Computed values

formula  space group  case  observed  method  V/N [Å^3/atom]
orthorhombic YSc₃Ag₆  Amm2, #38  -  -  DFT-r2SCAN  20.0
Hf3Ta5V4  I4mm  -  -  HSEsol  17.2
monoclinic SrSe₂  C2/c, #15  -  -  PET-OMat-S (machine-learned potential)  30.2
cubic Pd₃Si  Pm-3m, #221  -  -  OFR2  14.0
palmierite-type Sr₃V₂O₈  -  -3.6% biaxial strain in the (0001) plane  unstrained Sr3V2O8 (R-3m): volume = 14.10 Å³/atom (diffraction)  DFT-PBEsol  13.1
trigonal SrPtTeO₆  P312, #149  -4.5% biaxial strain in the (0001) plane  -  r²SCAN+D3(BJ)  13.5
BeZnSi2Bi4  I-4  -  -  N12  28.7
Ba2MgCu  R3m  -  -  SCAN  41.5